Computed values

Formula, Symmetry, Case, Method, Result, experiment
clinopyroxene MnGeO3, -, -, DFT-r2SCAN, average volume per atom 12 A^3/atom, MnGeO3 (Pbca): volume = 12.20 Å³/atom (diffraction)
NbHS2, P63/mmc, -, DFT-PBE, theoretical energy gap 2.1 eV, -
orthorhombic LaFeO3, -, transition: Néel, "r2SCAN+U linear response, Monte Carlo", antiferromagnetic ordering temperature T_N from linear-response exchange parameters 569 K, "Néel temperature = 750 K (perovskite, G-type)"
Bi2Ge2Po2Te3, P3m1, -, DFT-HSE06, theoretical energy gap 0.5 eV, -